Simulation summary

t-ZrO2, tantalum at the zirconium position, doped with 25% tantalum by B3LYP -> computed widest band gap in the vicinity of the Fermi level 4.004 eV, computed HOMO-LUMO gap 1.129 eV, M_tot per cell 0.996 μB, maximum local spin moment 0.715 μB; vs expt.: undoped ZrO2 (tetragonal, P42/nmc): band gap = 5.8 eV
ZnGeCl6, neutral germanium on the zinc site in a sheet, periodic cell with 32 atoms by WC -> computed widest band gap in the vicinity of the Fermi level 2.588 eV, computed HOMO-LUMO gap 1.357 eV
ordered W0.5Mo0.5Se0.5Te1.5 (Cm) by PBE0 -> computed widest band gap in the vicinity of the Fermi level 1.831 eV, computed HOMO-LUMO gap 1.831 eV
CsLiSO4 (P63), rubidium at the cesium position, 1 of 4 replaced by HSE06@PBE -> computed widest band gap in the vicinity of the Fermi level 7.112 eV, computed HOMO-LUMO gap 7.112 eV
ordered Ga0.5Al0.5N (P3m1), tin at the aluminum position (site 2 of 2), 1 of 8 replaced by r2SCAN -> computed widest band gap in the vicinity of the Fermi level 2.542 eV, computed HOMO-LUMO gap 0.000 eV
orthorhombic LaScO3 by r2SCAN+rVV10+SOC -> computed widest band gap in the vicinity of the Fermi level 4.526 eV, computed HOMO-LUMO gap 4.526 eV; vs expt.: band gap = 6.0 eV (onset of optical conductivity)
InAl5N6 (P3m1), silicon at the nitrogen position (site 4 of 6), 1 of 24 replaced by LAK -> computed widest band gap in the vicinity of the Fermi level 0.748 eV, computed HOMO-LUMO gap 0.000 eV
ordered SnS1.5Se0.5 (P3m1) by r2SCANh -> computed widest band gap in the vicinity of the Fermi level 1.396 eV, computed HOMO-LUMO gap 1.396 eV
ordered Hf0.5Zr0.5GeO4 (I-4), neutral vacant oxygen site (site 1 of 2), periodic cell with 24 atoms by PBE0@PBE -> computed widest band gap in the vicinity of the Fermi level 4.664 eV, computed HOMO-LUMO gap 4.664 eV
2H-AlN, carbon at the nitrogen position, doped with 6.25% carbon by r2SCAN -> computed widest band gap in the vicinity of the Fermi level 3.607 eV, computed HOMO-LUMO gap 0.923 eV; vs expt.: undoped AlN (2H, P63mc): band gap = 6.2 eV (300 K)
ordered In0.5GaAl0.5O3 (Cm), neutral vacant oxygen site (site 1 of 6), periodic cell with 30 atoms by PBEsol -> computed widest band gap in the vicinity of the Fermi level 2.010 eV, computed HOMO-LUMO gap 2.010 eV
ordered AlTe0.5Se0.5, two-dimensional crystal by HSE06 -> computed widest band gap in the vicinity of the Fermi level 2.414 eV, computed HOMO-LUMO gap 2.414 eV